Simulation summary

In2GaAlSb4 [Pmm2] by PET-MAD-S 1.6 (machine-learned potential) => volume 32.0 Å³ per atom
MgSe₄Zn₃ [P4̄3m] by DFT-PBEsol => C44 32.87 GPa, Poisson's ratio (Hill) 0.326, v_L (polycrystal) 4.397 km s⁻¹, v_t (polycrystal) 2.235 km s⁻¹, Debye temperature from elastic wave velocities 261.0 K
Pb₂Se₂SnTe [P3̄m1] by r²SCAN+SOC => volume 30.2 Å³ per atom
C₃GeSi₄ [P4̄3m], (001) biaxial strain, ε = -0.8% by DFT-r2SCAN (remark: without LO-TO splitting) => highest-frequency Γ mode without LO–TO splitting 674 1/cm
CaGa₂O₄ [P2₁/m] by DFT-r2SCAN => volume 11.3 Å³ per atom [experiment: CaGa2O4 (P21/c): volume 13.29 Å³/atom (diffraction)]
CuPtZr₄ [P4/mmm] by r²SCAN-L => electronic DOS in a window of about ±0.4 eV centered on the Fermi energy 0.703 states/eV per atom
AlBaHfIr [F4̄3m] by DFT-r2SCAN (remark: doubtful: the gap is so narrow that the bands may be inverted) => hole eff. mass (directional harmonic avg.) 0.185 m0
Ba₄H₄SeTe [Cmmm] by DFT-PBEsol => formation enthalpy -1.08 eV/atom
TaMo2CrO6 [R3] by DFT-r2SCAN (remark: doubtful) => wavenumber of the lowest-lying optical phonon at the Brillouin zone centre (negative if imaginary) -36.16 1/cm
Cu2InAlTe4 [I-42m] by DFT-r2SCAN => hole eff. mass (directional harmonic avg.) 0.230 m0
Ti4Zr4Bi3Sb [Amm2] by DFT-PBEsol => electronic DOS in a window of about ±0.4 eV centered on the Fermi energy 1.014 states/eV per atom, highest Γ-point phonon frequency of the simulation cell 251.0 1/cm
MgMn₅SSe₅ [Cm] by N12 (remark: not the ground state) => formation enthalpy -0.28 eV/atom
N₄TaY₃ [Cmmm] by optB88-vdW => volume 13.3 Å³ per atom
Au₂Mg₂P₄Sr₃ [P3̄m1] by DFT-r2SCAN => wavenumber of the lowest-lying optical phonon at the Brillouin zone centre (negative if imaginary) 46.52 1/cm
Sn7C [Pm] by HSE12s => volume 29.3 Å³ per atom
Pb₂Pt [Fm3̄m] by DFT-PBEsol => electronic DOS in a window of about ±0.2 eV centered on the Fermi energy 0.493 states/eV per atom, Fermi-surface average of v_F 8.746 10⁵ m/s, Hill-averaged shear modulus G_H 15.96 GPa, aggregate Young's modulus Y (VRH) 45.00 GPa, C11 122.3 GPa, C12 63.99 GPa
MoW₃ [Immm], (010) biaxial strain, ε = -2% by DFT-HSE06 => volume 15.3 Å³ per atom
TiPt2Al [Fm-3m], on the lattice of TiCu2Al by DFT-PBEsol => mean nearest-neighbor separation 2.580 Å, average of the 8 shortest interatomic distances from the Pt site 2.580 Å
BaNi₂O₇Si₂ [I4/mmm] by MS0 (remark: not the ground state) => largest local spin magnetic moment μ_spin 1.691 μ_B
O₄PRb₂Tl [I4̄2m] by DFT-HSE06 => calculated band gap 4.41 eV
MgS₃Zn₂ [R3m] by DFT-r2SCAN => unit-cell parameter a 3.869 Å, lattice constant c 28.53 Å, ρ 3.385 g/cc, mean nearest-neighbor separation 2.351 Å
VW [Cmmm] by HISS => electronic DOS in a window of about ±0.2 eV centered on the Fermi energy 0.612 states/eV per atom, Fermi-surface average of v_F 6.545 10⁵ m/s
HgMg₂SeTe₃Zn [Amm2] by DFT-PBEsol => volume 30.4 Å³ per atom
Se₂Ti [P6₃mc] by SCAN+rVV10 => calculated band gap 0.00 eV [experiment: Se2Ti (1T, normal state (1x1x1), P-3m1): band gap 0.07 eV (300 K, earlier equilibrium experiments)]
Hf₂O₈SiTi [Cmm2] by DFT-PBEsol => wavenumber of the lowest-lying optical phonon at the Brillouin zone centre (negative if imaginary) 41.27 1/cm
FeSSe [Pmn2₁], shear strain of +2.25% between the [010] and [001] directions by DFT-PBEsol (remark: without LO-TO splitting) => highest-frequency Γ mode without LO–TO splitting 430 1/cm
BaC₂N₂S₂ [C2/c] by DFT-PBEsol => calculated band gap 3.83 eV
HfN₂Zn [P3m1], uniaxial ε_[0001] = +4.5%, ε_⊥ = 0 by evGW0@r²SCAN => calculated direct gap E_g,dir 3.130 eV
AgNa₂RbS₂ [Pnnm] by DFT-HSE06 => Debye temperature from elastic wave velocities 171.9 K
As₂K₃Na₂Rb [P3m1], uniaxial [112̄0] strain of -2% by PET-OMat-S (machine-learned potential) => volume 34.4 Å³ per atom
N₆Sr [Fddd], at a pressure of 2.5 GPa by DFT-r2SCAN => wavenumber of the lowest-lying optical phonon at the Brillouin zone centre (negative if imaginary) 16.66 1/cm
NiPtTa₆ [Pm3̄] by DFT-PBEsol => wavenumber of the lowest-lying optical phonon at the Brillouin zone centre (negative if imaginary) 94.44 1/cm